Mg3La3Au2In in P31m, No. 157, Al-on-Mg substitution, 1 of 9 replaced by DFT-r2SCAN -> lattice constant a 7.743 Å, lattice constant c 4.520 Å, mean distance from the doped site to its 12 nearest neighbours 3.290 Å, change in volume per atom -0.679 %
BaAu3Ge in P4/nmm, No. 129 by DFT-PBEsol -> lattice constant a 6.376 Å, lattice constant c 5.555 Å
Heusler Co2MnGa in Fm-3m by DFT-PBEsol -> lattice constant a 5.633 Å, density 9.013 g/cm³, mean distance to the nearest neighbour 2.439 Å, shortest distance between two atoms 2.439 Å; vs lab value: a = 5.764 Å (X-ray diffraction)
FeRhSe2 in P-4m2, No. 115, Te-on-Se substitution, 12.5% Te-doped by rVV10 (remark: doubtful) -> lattice constant a 3.862 Å, lattice constant c 5.633 Å, mean distance from the doped site to its 4 nearest neighbours 2.624 Å, change in volume per atom 4.673 %
BaYMnS4 in P2_1/m, No. 11 by DFT-PBEsol -> lattice constant a 6.457 Å, lattice constant b 6.104 Å, lattice constant c 8.453 Å
Sc3AuO6 in P-1, No. 2 by DFT-HSE06 -> lattice constant a 3.268 Å, lattice constant b 5.267 Å, lattice constant c 6.781 Å
ScZrRuIr in Imm2 by DFT-r2SCAN -> lattice constant a 4.580 Å, lattice constant b 4.584 Å, lattice constant c 6.471 Å, density 10.50 g/cm³, mean distance to the nearest neighbour 2.804 Å, mean distance from Zr to its 8 nearest neighbours 2.805 Å
O3-LiTiS2, Br-on-S substitution, 3.12% Br-doped by DFT-r2SCAN -> lattice constant a 3.477 Å, lattice constant c 18.41 Å, mean distance from the doped site to its 6 nearest neighbours 2.712 Å, change in volume per atom 0.883 %
Hf5GaSb3 in P63/mcm, Bi substituting for Sb, 1 in 12 by DFT-r2SCAN -> lattice constant a 8.600 Å, lattice constant c 5.769 Å, mean distance from the doped site to its 13 nearest neighbours 3.200 Å, change in volume per atom 0.503 %
TiAu in P4/mmm, Ta substituting for Ti, 1 in 16 by DFT-r2SCAN -> lattice constant a 2.894 Å, lattice constant c 3.998 Å, mean distance from the doped site to its 12 nearest neighbours 2.871 Å, change in volume per atom 0.155 %
TaWCr2 in Fm-3m, No. 225, vanadium-on-Cr substitution, 1 of 16 replaced by DFT-r2SCAN -> lattice constant a 6.094 Å, mean distance from the doped site to its 8 nearest neighbours 2.658 Å, change in volume per atom 0.368 %
Sc2ZnAl3 in Pmm2, No. 25, Li-on-Zn substitution, 25% Li-doped by DFT-r2SCAN -> lattice constant a 3.179 Å, lattice constant b 4.447 Å, lattice constant c 7.672 Å, mean distance from the doped site to its 3 nearest neighbours 2.532 Å, change in volume per atom 0.744 %
Al3AsSb2 in Pm, No. 6, Zn-on-Al substitution (site 4 of 6), 1 of 12 replaced by DFT-r2SCAN -> lattice constant a 7.353 Å, lattice constant b 4.235 Å, lattice constant c 10.42 Å, mean distance from the doped site to its 4 nearest neighbours 2.568 Å, change in volume per atom -0.426 %
CN in Pnnm, No. 58 by DFT-HSE06 -> lattice constant a 3.913 Å, lattice constant b 5.262 Å, lattice constant c 2.357 Å; vs lab value: a = 3.935 Å (single crystal, synchrotron single-crystal XRD, on the paper's own axes)
tavorite-type LiCoSO4F, Bi-on-Co substitution (site 1 of 2), 1 of 4 replaced by DFT-r2SCAN -> lattice constant a 5.181 Å, lattice constant b 5.554 Å, lattice constant c 7.514 Å, mean distance from the doped site to its 6 nearest neighbours 2.315 Å, change in volume per atom 7.790 %
LuSb2O4Cl in P4/mmm, No. 123 by DFT-r2SCAN -> lattice constant a 3.745 Å, lattice constant c 8.755 Å